formula; symmetry; system; method; result; observed
RuKO₃; #63; -; DFT (r2SCAN); formation energy -1.33 eV per atom; -
Li₆KAsS₂; #166; -; hybrid DFT (HSE06); computed electronic band gap 2.64 eV; -
MnFeO2(OH)2; Fdd2; -; DFT (r2SCAN); formation energy -1.56 eV per atom; -
LuHS₂; #11; -; DFT (r2SCAN); formation energy -1.48 eV per atom; -
GaInCs₂Cl₆; #225; -; r2SCAN+rVV10; "density ρ 3.63 g/cc; formation energy with respect to competing phases 52 meV/atom; cohesive energy (E_coh) 3.27 eV per atom"; -
Eu₄CaN₃; #166; -; DFT (r2SCAN); volume per atom 22.1 Å³/atom; -
CuF₂; #33; -; r2SCAN+D4; magnetic moment per atom 0.00 μB per atom; -
MoHfI₂Br₅; #7; -; r2SCAN+U+rVV10; magnetic moment per atom 0.00 μB per atom; -
ScCuSrSe₃; #63; -; r2SCAN+rVV10; "density ρ 5.36 g/cc; formation energy with respect to competing phases -33 meV/atom; cohesive energy (E_coh) 4.77 eV per atom"; -
LuMn2Ge2; I4/mmm; -; DFT (r2SCAN); "maximum on-site magnetic moment 3.43 μ_B; net magnetization 0.00 T; modulus of the electron spin polarization P(E_F) 0.0 %"; ordered moment 2.32 μB (polycrystal, for Mn, 2 K, neutron powder diffraction)
TaNaO₂; #187; -; hybrid DFT (HSE06); "computed minimum vertical gap between the valence and conduction bands 2.72 eV; density ρ 9.01 g/cc"; -
Ga₃Pd₂NiLu₃; #189; -; DFT (r2SCAN); "density ρ 10.32 g/cc; formation energy with respect to competing phases 6 meV/atom; cohesive energy (E_coh) 4.65 eV per atom; DOS at E_F 0.59 per eV per atom"; -
Ni₃ZnMg₂O₆; #12; transition: Curie; r2SCAN fit to orders, Monte Carlo; Curie temperature from exchange parameters fitted to energies of magnetic configurations 325 K; -
CrScRb₂F₆; #139; -; r2SCAN+U; volume per atom 17.1 Å³/atom; -
CoBa₃S₅; #140; -; DFT (r2SCAN); volume per atom 26.9 Å³/atom; -
NbON; #59; -; r2SCAN+rVV10; magnetic moment per atom 0.00 μB per atom; -
TlLiPo; #62; -; r2SCAN+rVV10; volume per atom 28.6 Å³/atom; -
Mn₂Ba₂Sb₂O; #194; -; DFT (r2SCAN); formation energy -1.39 eV per atom; -
FeCeO₃; #62; -; r2SCANh; "computed minimum vertical gap between the valence and conduction bands 1.37 eV; density ρ 6.79 g/cc"; density 6.827 g/cm³ (perovskite, from unit-cell volume)
NaLaO₄; #122; -; DFT (r2SCAN); volume per atom 15.1 Å³/atom; -
Fe₂GdSi₂; #139; -; DFT (r2SCAN); bulk elastic modulus 126 GPa; -
MnCoBe2; Fm-3m; -; DFT (r2SCAN); "density ρ 5.87 g/cc; cohesive energy (E_coh) 4.11 eV per atom; DOS at E_F 0.39 per eV per atom"; -
YBS₃; #33; -; G0W0 with the Bethe-Salpeter equation (from r2SCAN); "G0W0-BSE energy of the first direct exciton 3.27 eV; computed binding energy of the exciton associated with the optical gap 0.52 eV"; -
Pt₂HgTe₃; #164; -; r2SCAN+rVV10; volume per atom 24.6 Å³/atom; -